Calculated properties

We ran MS1 on Y_Bi (next to 3 Cl and 3 Se) in Bi2SSeCl2 [P3m1] (substitution level 1/8) and found that its theoretical max. energy gap near EF is 1.656 eV and its theoretical HOMO-LUMO gap is 1.656 eV. When neutral Br_I in ordered AgBr0.75I0.25 [I-42m] (32-atom simulation cell) is calculated with GFN1-xTB (tight binding), the theoretical max. energy gap near EF is 2.612 eV and the theoretical HOMO-LUMO gap is 2.612 eV. Experimentally, undoped AgBr0.75I0.25 (alloy, Fm-3m) has a band gap of 2.45 eV (4.2 K, analysis of the indirect optical absorption edge). When neutral V_Cd in MgCdZn4S6 [R3] (48-atom simulation cell) is calculated with DD-r2SCANH, the theoretical max. energy gap near EF is 2.943 eV, the total spin magnetic moment of the cell is 2 μ_B and the largest atomic spin magnetic moment is 0.344 μ_B. We ran optB88-vdW on neutral V_Mg (site 2 of 2) in Mg3Hf2TiN6 [C2/m] (36-atom simulation cell) and found that its theoretical max. energy gap near EF is 1.149 eV and its theoretical HOMO-LUMO gap is 0.000 eV. When Au_Li (site 2 of 2) in hexagonal LiO (Au doping level: 2.78%) is calculated with r2SCAN, the theoretical max. energy gap near EF is 2.520 eV and the theoretical HOMO-LUMO gap is 2.520 eV. When undoped LiO (P63/mmc) is measured, the optical gap is 3.0 eV (powder, 295 K, UV/Vis diffuse reflectance). When Cd substituting for Na in Na2Ti6O13 [C2/m] (1 in 4) is calculated with r2SCAN, the theoretical max. energy gap near EF is 3.373 eV and the theoretical HOMO-LUMO gap is 0.000 eV. Measurements on undoped Na2Ti6O13 (C2/m) find a band gap of 3.5 eV (powder). We ran CAM-B3LYP on SeO2 [Pmc21] and found that its theoretical max. energy gap near EF is 7.828 eV and its theoretical HOMO-LUMO gap is 7.828 eV. We ran DD-RSH-CAM on In8P6AsSb [Amm2] and found that its theoretical max. energy gap near EF is 0.646 eV and its theoretical HOMO-LUMO gap is 0.646 eV.